| crystal | space group | system | functional | remark | result | measured |
|---|---|---|---|---|---|---|
| silicon disulfide (SiS2) | - | point defect Se_{S} in a sheet, 1/24 substitution | HSE06@PBE | - | electron affinity (EA) 3.41 eV | - |
| Pd | Fm-3m | Ag substituting for Pd, 3.7% Ag | GGA-PBEsol | - | unit-cell parameter a 3.882 angstrom; mean distance between the dopant and its 12 nearest neighbours 2.751 angstrom; change in average atomic volume 0.311 % | - |
| Ta2W | P4/mmm | - | r²SCAN | - | unit-cell parameter a 3.243 angstrom; cell parameter along the c axis 9.861 angstrom | - |
| RhPtAl2 | P4/mmm | (110) surface, 6.6 Å film | GGA-PBE | - | surface energy per unit area 1.20 J m⁻² | - |
| Sc2ZrAs2S2 | Pmmm | point defect N_{S} (next to 2 Sc and 2 Zr), 1/8 substitution | LDA | - | average DOS within approximately ±0.4 eV of the Fermi level 0.368 states/eV per atom | - |
| CsNiCl3-type cesium cadmium bromide | - | - | HSE06@PBE | - | calculated smallest valence-to-conduction band gap at the same k-point 3.959 eV | optical gap 4.1 eV (experimental value quoted from earlier work) |
| indium bismuthide (InBi) | P4/nmm | (100)-oriented surface, 7.3-Å-thick slab | GGA-PBE | doubtful | average DOS within approximately ±0.2 eV of the Fermi level 0.510 states/eV per atom | - |
| Ni2Cu3 | Immm | (001)-oriented surface, 18.6-Å-thick slab | optB88-vdW | - | E_vac − EF 4.98 eV | - |
| BaPbZr2O6 | Pmm2 | point defect Al_{Pb}, 1/4 substitution | LDA | - | calculated widest gap in the density of states around EF 2.870 eV; calculated occupied-unoccupied gap 0.000 eV | - |
| KO3Cl phase II | - | (11-20)-oriented surface, 5.7-Å-thick slab | r²SCAN | doubtful | electron affinity (EA) 0.68 eV | - |
| germanium nitride (Ge3N4) | I-43d | point defect O_{N}, 1/16 substitution | GGA-PBEsol | - | unit-cell parameter a 6.876 angstrom; mean distance between the dopant and its 3 nearest neighbours 1.935 angstrom; change in average atomic volume 1.717 % | - |
| Li2MgSnGe2 | R3m | - | PET-MAD-S 1.6 (machine-learned potential) | - | elastic stiffness coefficient c44 29.63 GPa | - |